Computed values

Calculations on La4Ge2SSe (Cmmm) (at 0.5 GPa) with DFT-PBEsol yield a volume per atom of 27.4 Å^3/atom.

With N12, we obtain for Mg₃La₃RuPd₂ (#189) a calculated energy gap of 0.00 eV.

With DFT-HSE06, we obtain for lithium aluminum selenide (#39) a calculated energy gap of 2.67 eV. In experiments on LiAlSe2 (Pna21), the band gap is 3.6 eV (powder, optical band gap).

With DFT-PBEsol, we obtain for CaInSn (P63/mmc) (at 1 GPa) an average DOS within approximately ±0.2 eV of the Fermi level of 0.339 states/eV per atom.

Calculations on Ti₂Ta₅ (#166) with MS0 yield a calculated energy gap of 0.00 eV.

Calculations on Y₂TaCo₂ (#71) with SOGGA yield an enthalpy of formation of -0.14 eV per atom.

Calculations on P2S3 (Pnma) with r2SCAN+D3(BJ) yield a conduction-band effective mass of 0.35 m_e.

With MACE-MPA-0 (machine-learned potential), we obtain for Y₄CuSeS₂ (#10) an enthalpy of formation of -1.50 eV per atom.

With GW (G₀W₀@PBEsol), we obtain for C₁₄H₈S₂ (#14) (pressurized to 4 GPa) a calculated energy gap of 3.43 eV.

With DFT-PBEsol, we obtain for Ti2CoPtSi2 (R3m) (on the lattice of Ti2CoNiSi2) a calculated energy gap of 0.00 eV.

With DFT-r2SCAN, we obtain for Au2CdSiSe4 (I-42m) a volume per atom of 25.3 Å^3/atom.

Calculations on ordered NiGe₁.₅Si₀.₅ (#39) with DFT (LDA) yield an average DOS within approximately ±0.4 eV of the Fermi level of 0.355 states/eV per atom.

Calculations on KSnAs (#186) (biaxial ε_∥ = +1%, (101̄0) plane) with SCAN yield a volume per atom of 31.9 Å^3/atom. When unstrained KSnAs (P63mc) is measured, the volume is 31.13 Å³/atom (diffraction).

Calculations on In₅Ga₂PSb₆ (#160) (biaxial ε_∥ = -1%, (0001) plane) with DFT-HSE06 yield a calculated energy gap of 0.00 eV.

With DFT-HSE06, we obtain for cubic zinc peroxide (+3% strain along the [110] axis, no transverse cell relaxation) a calculated minimum direct energy gap of 4.408 eV and a median photon energy hν for optical transitions of 11.65 eV.

Calculations on RbVBr₃ (#194) (uniaxially strained by -1.5% along [11̄00]) with DFT-PBEsol yield a volume per atom of 29.2 Å^3/atom. When unstrained RbVBr3 (P63/mmc) is measured, the volume is 29.85 Å³/atom (diffraction).